First-principles data

Hf1 Nb1 Ni2 (space group Pmmn) by r2SCAN → theoretical density 10.60 g/cm3, atomisation energy per atom 5.82 eV/atom, DOS(E$_F$) 0.785 per eV per atom
vanadium(III) fluoride (VF$_3$) (space group R$\bar{3}$c) by r²SCAN+U → volume per atom 12.6 Å³ per atom; vs measured: volume = 12.95 Å³/atom (diffraction)
iron(III) telluride (Fe$_2$Te$_3$) (space group C2/m) by r²SCAN+rVV10 → shear modulus μ 25 GPa, elastic modulus 64 GPa
FeCrTe5 (space group Pnnm) by r²SCAN+rVV10 → E$_f$ -0.18 eV/atom
B4 C3 Ti3 W2 (space group P$\bar{6}$m2) by r2SCAN → E$_f$ -0.69 eV/atom
MgNi7Co2O8(BO3)2 (space group P2/m) by HSE06 → theoretical bandgap 0.00 eV
C2 Mo1 Ta2 (space group Fddd) by r2SCAN → net spin moment 0.00 Bohr magnetons per atom
Ag1 As1 Zn1 (space group F$\bar{4}$3m) by r²SCAN+rVV10 → theoretical density 7.41 g/cm3, atomisation energy per atom 2.60 eV/atom, DOS(E$_F$) 0.232 per eV per atom
Cd12 Na2 S15 (space group P1) by r²SCAN+rVV10 → theoretical density 4.41 g/cm3, energy above the convex hull of competing phases 31 meV/atom, atomisation energy per atom 2.99 eV/atom
Cu2HfO3 (space group P-1) by r2SCAN → theoretical density 8.16 g/cm3, energy above the convex hull of competing phases 98 meV/atom, atomisation energy per atom 5.84 eV/atom
Pt3 Ru2 V5 (space group P2/m) by r2SCAN → net spin moment 0.02 Bohr magnetons per atom
ScTi4Co3Pd12 (space group R3m) by r2SCAN (remark: the magnetic order is undecided) → largest atom-resolved magnetic moment 1.62 Bohr magnetons, saturation magnetisation μ_0M_s 0.12 T, absolute spin polarisation at the Fermi level 72 %, lowest energy among non-FM spin configurations, referenced to FM 2 meV per magnetic atom